Computed values

## CdZn2SeTe2 [Imm2, No. 44]
OFR2 results
theoretical Eg (direct): 1.087 eV

## Hf2Zr3Zn [P4/mmm]
DFT (PBEsol) results
compression modulus: 103 GPa

## ZrCuGa5 [P4/mmm, No. 123]
DFT (PBEsol) results
ΔEf: -0.29 eV per atom

## TiRh2Al3 [P4/mmm, No. 123]
AM05 results
mean atomic volume: 14.0 Å^3/atom

## wurtzite boron arsenide
PET-OMAD-S (machine-learned potential) results
θD^el: 621.4 K
experiment: BAs (zincblende, F-43m): Debye temperature 800 K

## CoNi3Mn2 [P3m1, No. 156]
DFT (PBEsol) results
remark: without LO-TO splitting
ω_max(Γ): 320 cm⁻¹

## Cd3Mg3S2Se4 [P-3m1, No. 164]
r2SCAN meta-GGA results
theoretical band gap Eg: 1.03 eV

## niobium monoxide [Pm-3m, No. 221]
r2SCAN+rVV10 results
mean atomic volume: 12.7 Å^3/atom
experiment: volume 12.44 Å³/atom (diffraction)